First-principles data

Task: estimate the revTPSS result for AlOCl (Pmmn) (remark: it relaxed far from the starting structure).
Answer: volume per atom 18.2 Å^3/atom
Experiment gives it a volume of 16.71 Å³/atom (diffraction).